Computed values

NaAg5As2S8 [Pm] | HSE06 | onset of strong absorption (10 per μm): 2.702 eV | reflectance at 589 nm: 23.22 % | refractive index at 589 nm: 2.854 | refractive index at 193 nm: 2.078 | extinction coefficient at 193 nm: 1.158
hexagonal Ba2Mg6Sn3 [P-62m] | PBEsol | lowest optical phonon at the zone centre (negative if imaginary): 69.27 cm⁻¹
In2TeS [Pmn21], (110) surface, 6.3 Å film | HSE06 | calculated smallest direct gap: 2.285 eV
Mg3RuPd2Sn3 [P-62m], (10-10) surface, 19.7 Å film | r2SCAN | work function: 4.35 eV
hexagonal Hf6PdGa2 (10-10) [P-62m], 20.2 Å thick | r2SCAN+SOC | density of states within about 0.2 eV of the Fermi level: 0.892 states/eV per atom
1T-TaS2 [P-3m1], sheet, 5 layers | r2SCAN | work function: 5.11 eV [lab value: TaS2 (P-3m1): work function 5.2 eV]
B2 WMo [Pm-3m] | PBEsol+DMFT | largest lasting moment of a d shell in the paramagnet: 0.073 μB | largest instantaneous moment of a d shell: 1.714 μB
FeCo6P4 [P-6m2], Ni substituting for Co (4-fold site), 1 in 18 | r2SCAN (remark: not the ground state; doubtful: the cells may be in different spin or electronic states, so their differences needn't come from the stated change) | substitution energy: -0.03 eV